Calculated properties

CsNaBe2O3 in Cm, #8
functional: r2SCAN+rVV10
volume: 15.3 Å³ per atom

Bi4Ge3Te9 in R-3m, #166
functional: r2SCAN+rVV10
volume: 31.6 Å³ per atom

Pm2Ac2AsS2F2 in R-3m
functional: r2SCAN+rVV10
volume: 23.4 Å³ per atom

silver metavanadate in I-4, #82
functional: DFT-PBE
volume: 22.4 Å³ per atom
experiment: AgVO3 (C2/c): volume = 14.08 Å³/atom (diffraction)

CsAuBiAs in C222_1, #20
functional: r2SCAN+rVV10
volume: 33.5 Å³ per atom

K3TaSe6 in P1, #1
functional: DFT-PBEsol
volume: 31.2 Å³ per atom

SbAsO4 in P2_1/m, #11
functional: r2SCAN+rVV10
volume: 14.6 Å³ per atom
experiment: volume = 14.65 Å³/atom (diffraction)

Pr2NiPtO6 in P2_1/c, #14
functional: DFT (r2SCAN)
volume: 12.3 Å³ per atom

K3CuO2 in Ibam, #72
functional: r2SCAN+rVV10
volume: 19.3 Å³ per atom

NaMn3O6 in C2/m, #12
functional: DFT-PBE
volume: 12.2 Å³ per atom

LiCoF4 in P21/c
functional: r2SCAN+U
volume: 10.2 Å³ per atom
experiment: volume = 10.65 Å³/atom (diffraction)

LuSc3S6 in C2/m, #12
functional: DFT (r2SCAN)
volume: 21.9 Å³ per atom

Rb2CoCrS4 in C2/m
functional: r2SCAN+rVV10
volume: 25.7 Å³ per atom

LiMgHf3F15 in Pm, #6, ISPIN = 1
functional: DFT (r2SCAN)
volume: 16.1 Å³ per atom

Li4CoO3(O2) in C2/m, #12
functional: r2SCAN+U
volume: 7.9 Å³ per atom

Mg6Ti8Nb4N17 in I4_1/a, #88, ISPIN = 1
functional: DFT (r2SCAN)
volume: 10.2 Å³ per atom

vacancy-ordered double perovskite Cs2PdBr6 in Fm-3m
functional: HSEsol
volume: 33.3 Å³ per atom

RbHgF4 in Cmmm, #65
functional: DFT (r2SCAN)
volume: 18.0 Å³ per atom

NaLi3SiS4 in Aea2, #41
functional: r2SCANh
volume: 20.7 Å³ per atom

Rb2KTlF6 in Fm-3m
functional: r2SCAN0
volume: 19.7 Å³ per atom

Sr2MnNbO6 in I4/mmm, #139
functional: DFT (r2SCAN)
volume: 12.5 Å³ per atom

S4O5F8 in P1
functional: r2SCAN+D4
volume: 15.0 Å³ per atom

MgIr2P2 in P3_121, #152
functional: DFT (r2SCAN)
volume: 16.9 Å³ per atom

Bi2O3 in Cm
functional: optB86b-vdW
volume: 18.2 Å³ per atom
experiment: Bi2O3 (P-421c): volume = 16.88 Å³/atom (diffraction)

CePtSi2 in Cmcm, #63
functional: DFT (r2SCAN)
volume: 19.0 Å³ per atom
experiment: volume = 18.99 Å³/atom (diffraction)

PmMg9Cd6Bi11 in Pm, #6
functional: DFT (r2SCAN)
volume: 31.4 Å³ per atom

Ba3Cd2Sb4 in C2/m, #12
functional: r2SCAN+rVV10
volume: 34.8 Å³ per atom
experiment: volume = 34.31 Å³/atom (120 K, diffraction)

Lu2PH3 in P-3m1, #164
functional: DFT (r2SCAN)
volume: 12.1 Å³ per atom

IrTeI in P3m1, #156
functional: r2SCAN+rVV10
volume: 27.9 Å³ per atom

CuRhTe in P4/nmm, #129
functional: r2SCAN+rVV10
volume: 16.4 Å³ per atom

LuOs in Fm-3m, #225, ISPIN = 1
functional: DFT (r2SCAN)
volume: 21.3 Å³ per atom

KBaNb2O6 in P4/mmm
functional: DFT (r2SCAN)
volume: 13.3 Å³ per atom